Calculated properties

According to LDA, a freestanding sheet of H<sub>2</sub>FeO<sub>2</sub> (in-plane ε<sub>xx</sub> = ε<sub>yy</sub> = +0.5%) (remark: without LO-TO splitting) has a highest-frequency Γ mode without LO–TO splitting of 3580 cm^-1.

At the SevenNet-0 (machine-learned potential) level, ordered Na<sub>0.5</sub>Li<sub>0.5</sub>TaO<sub>3</sub> [P4/mmm] (remark: without LO-TO splitting) shows a highest-frequency Γ mode without LO–TO splitting of 930 cm^-1.

At the PBE level, zinc-blende InSb [F-43m] (-1% biaxial strain in the (111) plane) (remark: without LO-TO splitting) shows a highest-frequency Γ mode without LO–TO splitting of 168 cm^-1. Experiment gives unstrained InSb (zincblende, F-43m) a highest zone-centre phonon of 179.6 cm⁻¹ (300 K, polarized micro-Raman).

According to PET-MAD-S 1.6 (machine-learned potential), ordered PbS<sub>0.25</sub>Se<sub>0.25</sub>Te<sub>0.5</sub> [Pmm2] (remark: without LO-TO splitting) has a highest-frequency Γ mode without LO–TO splitting of 163 cm^-1.

At the PBE level, Al2NP [P3m1] (-2.4% biaxial strain in the (0001) plane) (remark: without LO-TO splitting) shows a highest-frequency Γ mode without LO–TO splitting of 627 cm^-1.

According to PET-OMat-S (machine-learned potential), HTiS<sub>2</sub> [Cmcm] (remark: without LO-TO splitting) has a highest-frequency Γ mode without LO–TO splitting of 1057 cm^-1.

According to EAM (force field), Co2AlNi [Pmmm] (remark: without LO-TO splitting) has a highest-frequency Γ mode without LO–TO splitting of 314 cm^-1.

According to PET-OMat-S (machine-learned potential), Pd<sub>2</sub>NCl [P-4m2] (remark: without LO-TO splitting) has a highest-frequency Γ mode without LO–TO splitting of 643 cm^-1.